First-principles data

PBEsol gives Nb5C2N3 (R-3m) (+2.4% biaxial strain in the (0001) plane, other dimensions held) a mean nearest-neighbor separation of 2.221 Å, a shortest C–X distance (X in the first shell) of 2.206 Å and a first-shell C bond distance (max.) of 2.207 Å. PBE gives ZrGa3 (I4/mmm) a mean density of states in a window of roughly ±0.2 eV centred on E_F of 0.290 states/eV per atom and an average band velocity magnitude at E_F of 7.182 10⁵ m/s. Experimentally, Si (Fd-3m) has a density of 2.33 g/cm³ (bulk). Experimentally, Si (P43212) has a = 5.67, c = 6.79 Å (nanostructure, selected-area electron diffraction). PBE predicts that Si (P43212) has a D_calc of 2.540 g/cc, a mean nearest-neighbor separation of 2.377 Å, a lattice constant a of 5.676 Å, a unit-cell edge length c of 6.839 Å and a Si-site bond length averaged over the 4 nearest neighbours of 2.384 Å. MACE-MPA-0 (machine-learned potential) gives Ta2AsP (Imm2) a heat of formation of -0.68 eV per atom. PBE predicts that MgCdTe2 (R3m) has a calculated E_g^dir of 1.385 eV. PBEsol gives In2GaAlN4 (Pm) (ε_[010] = +1%, uniaxial) a calculated bandgap energy of 0.62 eV. PBEsol predicts that defect chalcopyrite CdIn2Te4 (I-4) (+1.6% uniaxial strain along [001], other dimensions held) (remark: doubtful) has an average high-frequency dielectric constant of 10.28 and a n_avg (long-wavelength limit, mean over directions) of 3.206. optB88-vdW predicts that Pb2NCl (R-3m) has a mean density of states in a window of roughly ±0.2 eV centred on E_F of 0.108 states/eV per atom. LDA gives CaBr2 (Pnnm) (at the lattice parameters of CaCl2) an electron effective mass of 0.62 m₀. r²SCAN gives CdHg2SeTe2 (P3m1) (remark: without LO-TO splitting) a highest phonon wavenumber at q = 0 (without LO–TO splitting) of 164 cm^-1. Measurements on Ni2MnGa (Fm-3m) find a saturation moment per atom of 1.05 μB. WC gives Ni2MnGa (Fm-3m) a magnetic moment of 0.99 Bohr magnetons per atom. rSCAN predicts that ZrTa3Si4 (Pmm2) has a mean density of states in a window of roughly ±0.2 eV centred on E_F of 0.404 states/eV per atom.